Calculated properties

| Formula | Symmetry | Case | Functional | Remark | Result | lab value |
|---|---|---|---|---|---|---|
| CdCo3N | Pm-3m | compare: elements | GGA-PBEsol | - | volume in PBEsol 10.83 Å³ per atom; formation energy in PBEsol -0.054 eV per atom; largest moment on an atom in PBEsol 0.96 μB | volume = 11.34 Å³/atom (diffraction) |
| La7Na2 | P-3m1 | - | r2SCAN+rVV10 | - | density 4.97 g/cm³; energy above competing phases 15 meV/atom; cohesive energy 3.53 eV/atom; states at Fermi level 0.74 per eV per atom | - |
| Sn5In2Ru8Ta3BaCs | Pmm2 | - | r2SCAN+rVV10 | the magnetic order is undecided | largest atomic moment 0.07 μB; magnetisation 0.02 T; size of the spin polarisation at Fermi level 25 % | - |
| MnGe7V8O32 | Fmm2 | - | r2SCAN+U | - | bulk modulus 257 GPa | - |